Calculated properties

[PBEsol] Na2MnI6 [Fm-3m]: mean density of states in a window of roughly ±0.2 eV centred on EF = 0.307 states/eV per atom, spin polarization near EF = 19.22 %, maximum local spin moment = 3.255 Bohr magnetons
[PBEsol] 2H delafossite YCuO2: cell volume per atom = 15.0 Å^3/atom
[r²SCAN+D3(BJ)-ATM] C18H8N4Te2 [C2/m]: mean density of states in a window of roughly ±0.4 eV centred on EF = 0.123 states/eV per atom
[r²SCAN+rVV10] C14 TiCr2, -2% isotropic strain within the (0001) plane: mean density of states in a window of roughly ±0.4 eV centred on EF = 0.697 states/eV per atom, strain energy = 11.25 meV per atom, avg. in-plane stress (+ = tension) = -6.798 GPa
[rev-vdW-DF2] PtMo2Te3Se3 [R3]: calculated band gap = 0.00 eV
[r²SCAN+D3(BJ)] C7H10N2O2 [P-1]: lowest zone-centre optic mode frequency (negative when imaginary) = 55.06 cm^-1
[r2SCAN] Ag2HgSiS4 [Pmn2_1]: cell volume per atom = 22.4 Å^3/atom
[LDA] Li2PtCl6 [Fm-3m]: heat of formation = -1.12 eV per atom
[r2SCAN] TiCu2 [Cmmm] (remark: doubtful: it includes the strain energy of another functional's geometry): heat of formation = 0.03 eV per atom
[r2SCAN] Fr4NaAg3S4 [C2/m], under 1 GPa: cell parameter a = 15.59 Å, lattice parameter b = 7.064 Å, cell length c = 8.663 Å, calculated density = 5.609 g/cm^3, mean nearest-neighbor separation = 2.773 Å, shortest Fr–X distance (X in the first shell) = 3.520 Å
[GFN1-xTB (tight binding)] In2Ga5N7 [R3m]: Voigt–Reuss–Hill shear modulus = 44.41 GPa, Hill Young's modulus EH = 114.8 GPa, elastic stiffness coefficient c11 = 154.8 GPa, elastic stiffness coefficient c12 = 60.12 GPa, elastic stiffness coefficient c13 = 55.57 GPa, elastic stiffness coefficient c33 = 178.3 GPa
[DD-r²SCANH] AlGaTe2 [Cm], +3% isotropic strain within the (001) plane: calculated band gap = 1.44 eV
[PBEsol] Li2MgSnTe4 [I-4]: elastic stiffness coefficient c13 = 22.44 GPa, elastic stiffness coefficient c33 = 34.11 GPa, elastic stiffness coefficient c44 = 13.09 GPa, Poisson's ratio (Hill) = 0.343, polycrystalline P-wave velocity = 2.929 km s⁻¹, aggregate shear-wave velocity VS = 1.433 km s⁻¹
[LDA] AgNiI4 [C2]: maximum local spin moment = 1.072 Bohr magnetons
[r2SCAN] Na3SiH7 [P4/mbm]: conduction-band effective mass = 0.51 m_0
[HSE06] CaHfPb2O6 [P4mm], on the lattice of BaHfPb2O6 (remark: doubtful: two programs disagree under PBEsol): calculated band gap = 2.15 eV
[PBEsol] MnRhAsO [Pmmn], up-up-down-down antiferromagnetic order: net spin moment = 0.00 μ_B/atom
[PBEsol] Ni2Ge3 [C2/c]: mean density of states in a window of roughly ±0.2 eV centred on EF = 0.364 states/eV per atom
[r2SCAN] BaHfAsPO8 [Cm]: cell volume per atom = 15.3 Å^3/atom
[BEEF-vdW] Cu2CdSiTe4 [Aem2]: cell volume per atom = 29.9 Å^3/atom
[r²SCANh] CdMg7S6Se2 [P3m1]: calculated min. direct gap = 3.530 eV
[rMS-RPBEl] V2Fe [I4/mmm] (remark: doubtful): cell volume per atom = 12.4 Å^3/atom
[TASK] Xe [P6_3/mmc], -3.6% biaxial strain in (0001), no Poisson relaxation: calculated band gap = 9.97 eV; vs measured: unstrained Xe (solid, Fm-3m): band gap 9.33 eV
[LDA] ScCd2Zn [Fm-3m]: mean density of states in a window of roughly ±0.2 eV centred on EF = 0.338 states/eV per atom, ⟨vF⟩ = 7.301 10⁵ m/s
[LDA] C22H18N2O2S4 [P2_1/c]: cell volume per atom = 10.1 Å^3/atom; vs measured: volume 11.51 Å³/atom (298 K, diffraction)
[PET-OMat-S (machine-learned potential)] Ga8N4P2SbAs [Cm]: cell volume per atom = 17.2 Å^3/atom
[r2SCAN] Hg2Cd6S7Se [P3m1]: calculated band gap = 0.71 eV
[rVV10] C14H14N4O6 [P-1], under 1 GPa: calculated band gap = 1.78 eV
[HSE06] CaLi2SiTe4 [I-42m] (remark: doubtful: it includes the strain energy of another functional's geometry): heat of formation = -0.91 eV per atom
[r2SCAN] CaLa2Se3 [P-3m1]: mean density of states in a window of roughly ±0.2 eV centred on EF = 0.407 states/eV per atom
[rVV10] C10H8Br2Cl2N2Pd [P-1], at 1 GPa: lowest zone-centre optic mode frequency (negative when imaginary) = 44.61 cm^-1
[vdW-DF-cx] KLaSn2O6 [P4/mmm], -2.4% uniaxial strain along [100]: conduction-band effective mass = 0.18 m_0